Crystal  Symmetry  Case  Method  Remark  Result  measured
Sn2ZrTiO6  Pmm2  on the lattice of Pb2ZrTiO6  GGA-PBEsol  doubtful  hole mass (harmonic mean over directions) 0.488 m_e  -
rubidium iodide (RbI)  P63/mmc, No. 194  1 GPa, relaxed from P63/mmc  MACE-MPA-0+D3(BJ) (machine-learned potential)  -  volume 45.3 Å³ per atom  RbI (Fm-3m) at ambient pressure: volume = 49.47 Å³/atom (diffraction)
MoPtS3Se  Pm  -  r²SCAN+rVV10  -  volume 20.6 Å³ per atom  -
zirconium mononitride (ZrN)  P63/mmc, No. 194  -  RPBE  doubtful  mean Fermi velocity 4.527 10⁵ m/s  -
orthorhombic lutetium nickelate  -  -  PBE+U  -  net magnetic moment 0.20 μB per atom  -
ZrTi2Si2Ge  Cmmm, No. 65  at a pressure of 15 GPa  GGA-PBE  -  volume 14.7 Å³ per atom  -
ScB3N4  Imm2  -  r²SCAN+D3(BJ)  -  formation energy -0.55 eV per atom  -
Hf2ZrNbO8  Pmm2  +2.4% biaxial strain in the (010) plane  GGA-PBE  -  energy relative to the unstrained cell 9.212 meV/atom; mean in-plane stress, positive in tension 5.101 GPa  -
LaAg  Pm-3m  -  r²SCAN  -  density of states within about 0.2 eV of the Fermi level 0.851 states/eV per atom; mean Fermi velocity 5.297 10⁵ m/s  -
ordered CoPtGe0.5Si1.5  Pm, No. 6  -  SevenNet-l3i5 (machine-learned potential)  -  volume 13.8 Å³ per atom  -
zincblende Si0.5Ge0.5  -  -  r²SCAN  -  hole mass (harmonic mean over directions) 0.159 m_e  -
ZrNb2N3  Immm  on the lattice of TaNb2N3  LAK  -  density of states within about 0.2 eV of the Fermi level 0.365 states/eV per atom  -